DFT results

DFT (PBEsol) predicts that monoclinic zinc tungstate (10 GPa) has a calculated VBM–CBM gap of 2.75 eV.
PBEsol+DMFT predicts that L10 NiFe (P4/mmm, tetragonal) ([001], [110] shear strain component = +6.75%) has a calculated VBM–CBM gap of 0.00 eV.
hybrid DFT (HSE06) predicts that monoclinic hexaindium heptasulfide (In6S7) (P2_1/m, monoclinic) (-0.75% isotropic strain within the (001) plane) has a calculated VBM–CBM gap of 0.81 eV. As measured, unstrained In6S7 (P21/m) has a band gap of 0.64 eV (single crystal, electrical conductivity and Hall coefficient against temperature).
DFT (r2SCAN) predicts that hexagonal S1 Se1 Sn1 (P6_3mc, hexagonal) has a calculated VBM–CBM gap of 1.05 eV. Experiment gives S1 Se1 Sn1 (alloy, P-3m1) a band gap of 1.59 eV (nanostructure, diffuse reflectance).
hybrid DFT (HSE06) gives orthorhombic Hg2 S3 Te1 Zn2 (Pmmm, orthorhombic) a calculated VBM–CBM gap of 0.00 eV.
DFT (PBEsol) predicts that orthorhombic Ca2 Cu1 Fe2 (Immm, orthorhombic) (remark: not the ground state) has a calculated VBM–CBM gap of 0.00 eV.
rMS-RPBEl gives CoNiInSb (Pmma) (+3% biaxial strain in the (100) plane) a calculated VBM–CBM gap of 0.00 eV.
hybrid DFT (HSE06) gives antiperovskite Sr3GeO (Pnma, orthorhombic) (+1.2% axial strain in the [010] direction) (remark: doubtful: the k-mesh, or the interpolation on it, may be too coarse) a calculated VBM–CBM gap of 0.81 eV.
DFT-LDA gives hexagonal Ag1 Al1 U1 (P6_3/mmc, hexagonal) a calculated VBM–CBM gap of 0.00 eV.
r2SCAN-L gives rhombohedral Al2 As2 Ca1 (R-3m, rhombohedral) ([1-100], [11-20] shear strain component = +5.4%) a calculated VBM–CBM gap of 0.29 eV.
hybrid DFT (HSE06) predicts that tetragonal Mn2 Pb2 Yb1 (I4/mmm, tetragonal) (remark: not the ground state; 4f levels left out) has a calculated VBM–CBM gap of 0.00 eV.
hybrid DFT (HSE06) predicts that trigonal Cd3 Mg1 S1 Se3 (P3m1, trigonal) has a calculated VBM–CBM gap of 1.97 eV.
hybrid DFT (HSE06) gives tetragonal Al1 W7 (P4/mmm, tetragonal) a calculated VBM–CBM gap of 0.00 eV.
DFT (PBEsol) gives tetragonal Co1 Hf1 Nb1 Si2 (I-4m2, tetragonal) a calculated VBM–CBM gap of 0.00 eV.
DFT (r2SCAN) predicts that tetragonal B1 Ca1 N3 Sr2 (P4/mmm, tetragonal) has a calculated VBM–CBM gap of 1.22 eV.
DD-r2SCANH gives orthorhombic C1 N4 Si2 (Aea2, orthorhombic) (-1.5% isotropic strain within the (010) plane) a calculated VBM–CBM gap of 7.29 eV.